Compound, Space group, System, Functional, Volume [Å³ per atom], expt.
In4P2BiSb, Pmm2, -, DFT-r2SCAN, 30.9, -
Y3CoAl3Si2 (yttrium cobalt aluminum silicide), P-62m, -, SevenNet-0 (machine-learned potential), 19.1, -
GeSi13, Cm, -1.6% uniaxial deformation along [010], DFT-PBEsol, 20.1, -
zinc selenide, P-3m1, -, rev-vdW-DF2, 23.5, ZnSe (F-43m): volume = 22.76 Å³/atom (diffraction)
CrPd2, Fmmm, -, DFT-PBEsol, 13.8, -
Al3Cu2NiSc2Zr, Amm2, +0.75% biaxial strain parallel to (100), DFT-PBEsol, 16.0, -
NbS2Se4Ti2, P3m1, -, rev-vdW-DF2, 21.4, -
intermetallic CoIr3, Pm-3m, +2.4% biaxial strain parallel to (001), vdW-DF-C09, 13.6, -
BaLu2PdO5 (barium lutetium palladium oxide), P4/mbm, -, DFT-HSE06, 13.4, -
intermetallic CoAl3, P63/mmc, +2.25% uniaxial deformation along [0001], MEAM (force field), 14.7, -
AsMg2O6Y, R3, -, DFT-r2SCAN, 10.9, -
intermetallic NbCu2, P6/mmm, -, DFT (LDA), 12.9, -
C8H19AlCl2N2, P21, -, DFT (LDA), 8.7, "volume = 9.81 Å³/atom (100 K, diffraction)"
lithium nitrate, R-3c, -, DFT-PBEsol, 9.4, -
S2Sb2Se, Immm, -, DFT-PBEsol, 26.4, -
Al3N2P2Sb, P3m1, -, OFR2, 15.6, -